Simulation summary

Compound  Symmetry  System  Theory  Remark  Result  experimental value
Ba2ZrPbO6  Fm-3m  -1% biaxial strain in the (111) plane  PBE  -  energy relative to the unstrained cell 2.448 meV/atom; mean in-plane stress, positive in tension -2.495 GPa  -
W2C  P-31m  -1.5% biaxial strain in the (0001) plane  r2SCAN  -  strain normal to the (0001) plane 1.578 %  -
V2K2B2O7  P-31c  -  PBE+U  -  formation energy -2.54 eV/atom  -
wurtzite CuCl  P63mc  -  RPBE  -  hole mass (harmonic mean over directions) 1.083 m_e  CuCl (F-43m): hole mass 2 m_e
InCsSeTe  Pmm2  -  PBE  -  volume 44.5 Å³/atom  -
MoSSe  -  two-dimensional crystal  PBEsol  doubtful  electron affinity 4.34 eV  -
MgMnSe2  P-4m2  -  PBE0  -  largest spin moment on one atom 4.451 μB  -
hexagonal BN  -  uniaxially strained by -2.4% along [11-20]  rev-vdW-DF2  -  energy relative to the unstrained cell 14.09 meV/atom; uniaxial stress, positive in tension -21.10 GPa  -
Sn2Si4C3Ge3  Cm  biaxially strained by -2.4% in the (010) plane  PET-OMat-S (machine-learned potential)  -  energy relative to the unstrained cell 12.30 meV/atom; mean in-plane stress, positive in tension -5.042 GPa  -
NbTaN2  Pmm2  at 1.5 gigapascals  PBEsol  -  density of states within about 0.2 eV of the Fermi level 0.067 states/eV per atom  -
Ge2SSe3  C2  uniaxially strained by -1.6% along [001]  r2SCAN  without LO-TO splitting  highest zone-center phonon frequency 365 cm-1  -
SnHfO4  P2/c  -  HSE06@PBE  -  theoretical band gap 5.17 eV  -
Mg2BaSb2  P-3m1  -  rev-vdW-DF2  -  shear modulus (Hill average) 24.03 GPa; Young's modulus (Hill average) 59.09 GPa; elastic constant C11 68.71 GPa; elastic constant C12 22.39 GPa; elastic constant C13 19.75 GPa  -
NbTi5N6  P-3m1  uniaxially strained by +1.5% along [1-100]  GFN1-xTB (tight binding)  -  energy relative to the unstrained cell 2.111 meV/atom; uniaxial stress, positive in tension 4.497 GPa  -
GaInB2N4  R3m  -  PBE  -  hole mass (harmonic mean over directions) 0.512 m_e  -
IrGe  Pnma  +1% biaxial strain in the (001) plane, other dimensions held  r2SCAN  -  density of states within about 0.2 eV of the Fermi level 0.508 states/eV per atom; energy relative to the unstrained cell 3.958 meV/atom; mean in-plane stress, positive in tension 4.269 GPa  -
Ti2HfSiO8  Pmmm  at 7.5 gigapascals  PBEsol  -  mean electron effective mass 0.94 m_e  -
PbFCl  P63/mmc  +1% uniaxial strain along [0001]  PBE  -  mean electron effective mass 0.60 m_e  -
PtCoFe  C2/m  (100) biaxial strain, ε_∥ = +3%, ε_⊥ = 0  LDA  -  density of states within about 0.2 eV of the Fermi level 1.022 states/eV per atom; spin polarisation near the Fermi level -60.71 %; largest spin moment on one atom 2.771 μB; energy relative to the unstrained cell 34.47 meV/atom; mean in-plane stress, positive in tension 14.47 GPa  -
orthorhombic SiSe2  Ibam  -  PBEsol+D3(BJ)  -  theoretical band gap 1.65 eV  SiSe2 (phase not stated): band gap 2.4 eV
InCa2N  Cmcm  -  r2SCAN  -  theoretical band gap 0.00 eV  band gap 0 eV (a metal, no gap)
NbSe2  -  two-dimensional crystal, uniaxial strain of +3% parallel to the shortest primitive vector  PBE  -  work function 4.92 eV  -
NbOI2  -  two-dimensional crystal  r2SCAN  doubtful  hole mass (harmonic mean over directions) 1.678 m_e  -
HfNbW2Si4  Pmm2  -  r2SCAN  -  formation energy -0.17 eV/atom  -